Calculated properties

LaPt2 [Fd-3m, #227] (cell parameters taken from YPt2) was studied in PBEsol (remark: without LO-TO splitting), where its top optical phonon equals 241 cm⁻¹.
6H-CSi [P6_3mc, #186] (+3% strain applied along the [0001] axis) was studied in PBEsol (remark: without LO-TO splitting), where its top optical phonon equals 889 cm⁻¹. Measurements on unstrained CSi (3-layer polytype, F-43m) find a highest zone-centre phonon of 795 cm⁻¹ (Raman).